Calculated properties

formula & symmetry & case & experiment & functional & calculated electronic band gap [eV] \\
\hline
As₂S₃Y₄ & #187 & - & - & r2SCAN meta-GGA & 0.00 \\
KNaTe & #62 & (001) surface, d_slab = 18.8 Å & - & DFT (PBEsol) & 1.80 \\
R-Nb₂O₅ & - & (100) surface, d_slab = 6.5 Å & bulk Nb2O5 (U3O8 type): band gap = 3.3 eV & HSE06@PBE & 3.98 \\
SnS & Pnma & (010) surface, 6.0 Å film & bulk SnS (orthorhombic, Pnma): band gap = 1.07 eV (ceramic) & DFT-LDA & 0.68 \\
La₄N₃P & #221 & - & - & DFT (PBE) & 0.00 \\
FeMnNiPt & #99 & - & - & r2SCAN meta-GGA & 0.00 \\
β-O₂Te & #61 & freestanding sheet, layer number N = 1 & O2Te (Pbca): band gap = 3.66 eV (nanostructure, 2 layers, scanning tunnelling spectroscopy) & revPBE+D3(BJ) & 2.61 \\
1T-HfS₂ & #164 & freestanding sheet, layer count 4 & bulk HfS2 (CdI2-type layered hexagonal, P-3m1): band gap = 2.01 eV (single crystal, 300 K, optical absorption) & PBE0@PBE & 2.77 \\